Formula & Symmetry & System & Method & Remark & Result & lab value \\
\hline
titanium diselenide & - & free-standing 2D crystal & GGA-PBE & without LO-TO splitting & highest zone-center phonon 295 cm-1 & - \\
InGaAlP3 & Cm, no. 8 & - & PET-OMat-S+D3(BJ) (machine-learned potential) & - & formation energy -0.37 eV/atom & - \\
B2NP & P-6m2, no. 187 & - & GW (G0W0@PBE) & - & theoretical band gap 0.76 eV & - \\
Bi4S3Te3 & Immm & at 2 GPa & DFT-LDA & - & lattice constant a 3.781 Å; lattice constant b 5.981 Å; lattice constant c 23.20 Å; density 8.326 g/cm³; mean distance to the nearest neighbour 2.878 Å; mean distance from the Bi site to its first shell of neighbours 2.948 Å & - \\
Ga2PAs & P3m1, no. 156 & - & HSE06@PBE & - & theoretical smallest direct gap 1.427 eV & GaP0.5As0.5 (alloy, F-43m): smallest direct gap 2.04 eV (polycrystal, 1e+17 carriers per cm³, 300 K, electroreflectance) \\
Cd4SSeTe2 & P3m1, no. 156 & -0.75% biaxial strain in the (0001) plane & r²SCAN & - & lattice constant a 4.414 Å; lattice constant c 14.61 Å; density 5.497 g/cm³; mean distance to the nearest neighbour 2.674 Å; shortest distance from Se to its first shell of neighbours 2.654 Å; longest distance from Se to its first shell of neighbours 2.681 Å & - \\
AgLiO & P4/mmm, no. 123 & - & GGA-PBE & - & volume 12.3 Å³/atom & - \\
Sn2GePb & P3m1 & - & PBE+SOC & - & density of states within about 0.2 eV of the Fermi level 0.158 states/eV per atom & - \\
zinc tungstate & - & free-standing 2D crystal & HSE06@PBE & - & theoretical smallest direct gap 5.669 eV & - \\
TaNb2N3 & P-6m2, no. 187 & +1% uniaxial strain along [11-20] & MACE-MPA-0 (machine-learned potential) & - & energy relative to the unstrained cell 1.751 meV/atom; uniaxial stress, positive in tension 5.115 GPa & - \\
MoTaNbC3 & I4mm, no. 107 & - & DFT-LDA & - & density 10.71 g/cm³; mean distance to the nearest neighbour 2.166 Å; lattice constant a 3.093 Å; lattice constant c 13.16 Å; mean distance from the Mo site to its 6 nearest neighbours 2.191 Å & - \\
SrSc2B2O7 & R32 & - & GGA-PBE & doubtful & hole mass (harmonic mean over directions) 4.957 m_e & - \\
Ge3Si3N8 & R-3m, no. 166 & - & SevenNet-0 (machine-learned potential) & - & elastic constant C44 133.8 GPa & - \\
MoNiP2 & P-3m1, no. 164 & -1.6% biaxial strain in the (0001) plane & MACE-MPA-0 (machine-learned potential) & - & volume 13.1 Å³/atom & - \\
HfMn & Pm-3m, no. 221 & - & GGA-PBE & - & density of states within about 0.2 eV of the Fermi level 1.188 states/eV per atom; mean Fermi velocity 3.538 10⁵ m/s; spin polarisation near the Fermi level -74.95 %; shear modulus (Hill average) 65.08 GPa; Young's modulus (Hill average) 171.4 GPa; elastic constant C11 274.1 GPa & - \\
hexagonal dicobalt germanide & - & - & SCAN & doubtful: it includes the strain energy of another functional's geometry & formation energy 0.01 eV/atom & - \\
LaB6 & Pm-3m & - & AM05 & - & volume 10.1 Å³/atom & volume 10.26 Å³/atom (diffraction) \\
La2SnN2S2 & P-6m2, no. 187 & - & GGA-PBE & - & volume 20.9 Å³/atom & - \\
Ca2TiNbO6 & Pmm2 & - & GGA-PBEsol & - & formation energy -3.04 eV/atom & - \\
WVSiN & Pmm2, no. 25 & - & SevenNet-0 (machine-learned potential) & - & bulk modulus 275 GPa & - \\
HfZrCl8 & P2, no. 3 & +0.75% biaxial strain in the (001) plane & HSE06@PBE & - & theoretical smallest direct gap 5.251 eV & - \\
InGa2P3 & Cm, no. 8 & +2.25% uniaxial strain along [100], other dimensions held & GGA-PBEsol & - & mean distance to the nearest neighbour 2.397 Å; shortest distance from Ga to its first shell of neighbours 2.356 Å; longest distance from Ga to its first shell of neighbours 2.433 Å & - \\
Al2PAs & P3m1 & - & r²SCAN & - & volume 21.7 Å³/atom & - \\
CsRbCl2 & P4/mmm, no. 123 & -1% biaxial strain in the (001) plane & GGA-PBE & - & volume 34.0 Å³/atom & - \\